OsO4 (C2/c) | r2SCAN+rVV10 | cell volume per atom 14.8 Å³/atom; vs measured: OsO4 (C2): volume = 16.43 Å³/atom (diffraction)
C (Fd-3m) | optB88-vdW | cell volume per atom 5.7 Å³/atom; vs measured: volume = 5.67 Å³/atom (313 K, diffraction)